Computed values

Task: estimate the DFT-LDA result for Au2CdGeTe4 (I-42m, tetragonal) (remark: doubtful: it includes the strain energy of another functional's geometry).
Answer: energy of formation -0.06 eV/atom

Task: estimate the r2SCAN+rVV10 result for NbSnSSe3 (Cm, monoclinic).
Answer: density 5.456 g/cm³, mean distance to the nearest neighbour 2.546 Å, lattice constant a 13.63 Å, lattice constant b 3.668 Å, lattice constant c 6.662 Å and β of the conventional cell 118.6 °

Task: estimate the DFT-LDA result for C4H10N2S4 (P21/c).
Answer: mean electron mass 1.33 m_e

Task: estimate the PBEsol+DMFT result for ScMn3Au12 (P4/mmm, tetragonal) (using the ScMn3Pd12 cell parameters).
Answer: largest lasting moment of a d shell in the paramagnet 3.689 μB and largest instantaneous moment of a d shell 3.778 μB

Task: estimate the sX-LDA result for Sn2Pt3S5Se5 (P3m1, trigonal).
Answer: theoretical smallest direct gap 1.190 eV

Q: What does r2SCAN0 give for tetragonal SrSnO3 (I4/mcm)?
A: The onset of strong absorption (10 per μm) is 5.649 eV, the reflectance at 589 nm is 8.645 %, the refractive index at 589 nm is 1.833, the extinction coefficient at 589 nm is 0.000, the refractive index at 193 nm is 2.060 and the extinction coefficient at 193 nm is 0.246.

Q: What does DFT (PBEsol) give for LiSc2OsO6 (P2_1/c, monoclinic) (+1.5% biaxial (001) strain at constant perpendicular cell length)?
A: The net moment is 0.30 μB/atom.

Task: estimate the DFT (PBEsol) result for Sc4FeCu3 (Pmmm, orthorhombic).
Answer: density of states within about 0.2 eV of the Fermi level 0.717 states/eV per atom

Task: estimate the DFT (PBEsol) result for Ga2In4AsSb5 (Pmm2, orthorhombic).
Answer: volume 31.4 Å³/atom

Q: What does rev-vdW-DF2 give for Y2GeBr2 (P-3m1, trigonal) (remark: doubtful: the gap is so narrow that the bands may be crossed or inverted)?
A: The theoretical smallest direct gap is 0.449 eV.

Q: What does vdW-DF2 give for BaGa6 (Cmcm, orthorhombic) (remark: doubtful: it includes the strain energy of another functional's geometry)?
A: The energy of formation is -0.17 eV/atom.

Task: estimate the r2SCAN meta-GGA result for Ru2Co4Ag (R3m) (on the lattice of Ru2Co4Cu).
Answer: theoretical band gap 0.00 eV

Task: estimate the MS1 result for MgTiN2 (I-42d, tetragonal).
Answer: mean electron mass 0.85 m_e

Task: estimate the PBEsol+SOC result for SmAlH6 (R-3m).
Answer: density of states within about 0.2 eV of the Fermi level 0.650 states/eV per atom, largest spin moment on one atom 5.074 μB and largest orbital moment on one atom, in size 1.564 μB

Q: What does MACE-MPA-0 (machine-learned potential) give for GdCoGa2 (Cmmm)?
A: The energy of formation is -0.55 eV/atom.

Task: estimate the TASK result for C14H8Se2 (P21/c) (-1% biaxial strain in the (100) plane).
Answer: mean electron mass 2.43 m_e

Task: estimate the GLLB-SC result for RbHg2ScTe4 (I222, orthorhombic) (applied [010]–[100] shear of +1.5%).
Answer: mean electron mass 0.57 m_e

Task: estimate the CAM-B3LYP result for Cs2CuBrCl6 (I4/mmm, tetragonal) (applied [001]–[100] shear of +4.5%).
Answer: theoretical smallest direct gap 4.191 eV

Task: estimate the HSE06 hybrid DFT result for Cd4SnSe5 (I-4, tetragonal).
Answer: energy of formation -0.61 eV/atom

Task: estimate the PET-OMat-S (machine-learned potential) result for LiMgFeO3 (Imm2, orthorhombic) (+0.75% uniaxial strain parallel to [001]).
Answer: energy relative to the unstrained cell 0.367 meV/atom and uniaxial stress, positive in tension 1.664 GPa

Task: estimate the HSE06 hybrid DFT result for IrSbP (P2_1/c, monoclinic) ((001) plane strained biaxially by -0.8%).
Answer: mean electron mass 1.23 m_e

Task: estimate the HSE06 hybrid DFT result for CaAgSb (Pnma, orthorhombic) ((001) plane strained biaxially by +0.5%).
Answer: lattice constant a 7.765 Å, lattice constant b 4.625 Å, lattice constant c 8.463 Å, density 5.894 g/cm³, mean distance to the nearest neighbour 2.978 Å and shortest distance from Sb to its first shell of neighbours 2.870 Å
In the lab, CaAgSb (Pnma) shows a = 7.708, b = 4.59, c = 8.393 Å (diffraction, on the paper's own axes).

Task: estimate the PET-MAD-S 1.6 (machine-learned potential) result for SrPtCuGa2 (P4/nmm, tetragonal).
Answer: elastic constant C44 18.82 GPa, Poisson's ratio (Hill average) 0.379, longitudinal speed of sound in a polycrystal 3.683 km/s, transverse speed of sound in a polycrystal 1.625 km/s and elastic Debye temperature 203.4 K

Task: estimate the r2SCAN meta-GGA result for SnPbMg2Se2Te2 (P3m1, trigonal) ((0001) plane strained biaxially by -2%).
Answer: volume 31.2 Å³/atom